## cubic Fe₂CoNi (space group Fm3̄m)
r2SCAN results
E_f: -0.08 eV/atom

## orthorhombic Na₂CaZn₃As₄ (space group Imm2)
PBEsol, at 300 K with vibrations results
finite-temperature volume V at 300 K (DFT-PBEsol, vibrations included): 20.45 Å^3/atom

## rock-salt scandium arsenide (space group Fm3̄m)
r2SCAN results
computed band gap E_g: 0.00 eV
experiment: band gap = 0 eV (metallic, no gap)

## PbFCl-type lanthanum fluorosulfide
r2SCAN results
D_calc: 5.51 g cm⁻³
ΔE vs. competing phases: -57 meV per atom
E_coh: 6.05 eV/atom
experiment: density = 5.54 g/cm³ (tetragonal PbFCl type, 298 K, directly measured, not X-ray)

## rhombohedral NaTlS (space group R3̄m)
r²SCAN+rVV10 results
D_calc: 5.46 g cm⁻³
ΔE vs. competing phases: 21 meV per atom
E_coh: 3.01 eV/atom

## tetragonal PaNSe (space group P4/nmm)
r²SCAN+rVV10 results
shear modulus G: 79.6 GPa
tensile modulus: 200 GPa

## monoclinic manganese phosphorus trisulfide (MnPS₃) (space group C2/m)
r²SCAN+rVV10 results
net magnetic moment μ: 0.00 μ_B/atom

## mottramite (lead copper vanadate hydroxide)
r2SCAN results
net magnetic moment μ: 0.00 μ_B/atom

## hexagonal ScAl₃C₃ (space group P6₃/mmc)
r²SCAN+rVV10 results
E_f: -0.51 eV/atom

## CsNa3TiS4 (space group P-43m)
r²SCANh results
computed band gap E_g: 3.69 eV

## rhombohedral Ni₂MnTeO₆ (space group R3)
r2SCAN results
volume per atom: 10.7 Å^3/atom

## tetragonal CoPd₅P (space group P4/mmm)
r2SCAN results
maximum atomic magnetic moment μ_max: 2.48 μB
J_s: 0.33 T
unsigned degree of spin polarisation at E_F: 13 %
E(lowest non-FM order) − E(FM): 6 meV per magnetic atom

## tetragonal KBS₂O₈ (space group I4̄)
r2SCAN results
volume per atom: 13.0 Å^3/atom

## hexagonal MoRuB (space group P6̄2m)
r2SCAN results
E_f: -0.18 eV/atom

## rhombohedral nickel(III) oxide (Ni₂O₃) (space group R3̄c)
r²SCAN+U results
maximum atomic magnetic moment μ_max: 1.17 μB
J_s: 0.51 T
unsigned degree of spin polarisation at E_F: 100 %
E(lowest non-FM order) − E(FM): 49.3 meV per magnetic atom

## cubic mercury(II) bromide iodide (HgIBr) (space group P2₁3)
r²SCAN+D4 results
E_f: -0.40 eV/atom